Computed values

Cu2CdZn2O5 in R3m by DFT (PBE) → cell volume per atom 12.9 Å³/atom
NiAs-type MoN by DFT (PBEsol) → lattice parameter a 2.826 Å, lattice parameter c 5.640 Å, density 9.358 g/cm^3, mean nearest-neighbour distance 2.157 Å, d_min(Mo–any atom) 2.157 Å [measured: MoN (hexagonal): density = 9.18 g/cm³ (theoretical (full) density)]
MoZrTiS6, two-dimensional crystal by PW91 → net magnetic moment μ 0.19 μB per atom
SiSe2 in P3121, no. 152 by MS2 → computed direct band gap 2.108 eV
LaMg4Si3 in P4/mmm, no. 123 by PET-OMAD-S (machine-learned potential) → minimum optical phonon frequency ω_min at the Γ point (imaginary modes negative) 94.75 cm-1
AgO in P42/mmc, no. 131 by DFT (LDA) → minimum optical phonon frequency ω_min at the Γ point (imaginary modes negative) 117.2 cm-1
HfCoNiSi2 in F222, no. 22, F222 order by PET-OMat-S (machine-learned potential) → Hill-averaged shear modulus GH 78.39 GPa, polycrystalline Young's modulus (Hill) 205.2 GPa, maximum zone-centre vibrational frequency of the computational cell 504.4 cm-1, energy difference ΔE with respect to the I-4m2 ordered configuration -3.541 meV/atom
ordered Mg0.5Zn0.5Te in R-3m, no. 166 by DFT (PBEsol) → density of electronic states g(E) within roughly 0.2 eV on either side of the Fermi level 0.270 states/eV per atom, average vF 4.486 10⁵ m/s
rock-salt YSb, at 6 GPa by PBE+SOC → computed bandgap 0.00 eV
ordered MoS1.25Se0.75 in Pm, no. 6, Pm order with 25% unlike pairs by r2SCAN+rVV10 → computed direct band gap 1.356 eV
ordered Mg0.5Zn0.5O in R-3m, no. 166 by DFT (PBEsol) → minimum optical phonon frequency ω_min at the Γ point (imaginary modes negative) 107.0 cm-1, orientationally averaged electronic relative permittivity εr,∞ 4.108, zero-frequency electronic refractive index (directional average) 2.027, linear birefringence (e-ray index minus o-ray index) -0.039
GaAlO3 in Cm, no. 8, +2% uniaxial strain along [010] by MACE-MPA-0+D3(BJ) (machine-learned potential) → energy relative to the unstrained structure 3.498 meV/atom, longitudinal stress in uniaxial tension (+) or compression (−) 5.488 GPa
Sr2CaMoO6 in Fm-3m, no. 225 by DFT (PBE) → Poisson's ratio (Hill) 0.374, speed of sound (longitudinal, polycrystalline) 5.790 km/s, transverse elastic wave velocity in the polycrystal 2.596 km/s, θD from elastic constants 358.7 K
In2Sb2SeTe5 in Cm by DFT (LDA) → cell volume per atom 29.5 Å³/atom
LiBiO3 in R-3c by SevenNet-l3i5 (machine-learned potential) (remark: without LO-TO splitting) → highest phonon wavenumber at q = 0 (without LO–TO splitting) 603 cm-1
NiSi in Pmmn, no. 59, +2.4% uniaxial strain along [010] by DFT (r2SCAN) (remark: without LO-TO splitting) → highest phonon wavenumber at q = 0 (without LO–TO splitting) 418 cm-1 [measured: NiSi (Pnma): highest zone-centre phonon = 398 cm⁻¹ (film, Raman scattering at room temperature)]
TiMoSTe3 in P3m1, no. 156, -2.25% uniaxial strain along [0001] by DFT (LDA) → computed bandgap 0.00 eV
LiPSe2 in Cc, no. 9, +2.4% biaxial strain in the (100) plane, other dimensions held by GW (G0W0@PBE) → computed direct band gap 1.966 eV
rock-salt InN in Fm-3m by DFT (PBE) → heat of formation 0.33 eV atom⁻¹ [measured: InN (wurtzite, P63mc): formation enthalpy = -17.6 kJ/mol (298 K)]
VNbC2 in P-6m2, at 15 GPa by DFT (LDA) → density of electronic states g(E) within roughly 0.2 eV on either side of the Fermi level 0.879 states/eV per atom, average vF 2.848 10⁵ m/s, largest atomic spin magnetic moment 0.001 μ_B
TiWNi2Si4 in P2/m, no. 10, at 2 GPa by DFT (PBE) → distance from nickel to the furthest atom in its first coordination sphere 2.463 Å, relative volume variation -1.269 %
Mn2BiCl in P3m1, no. 156, at 3 GPa by DFT (PBE) → relative volume variation -8.037 %
wurtzite ZnS in P63mc by DFT (r2SCAN) → computed direct band gap 2.857 eV [measured: band gap = 3.91 eV (2H, 2 K, gap at Gamma)]
Fe3Pt2Co3 in P-4m2, no. 115 by revPBE → computed bandgap 0.00 eV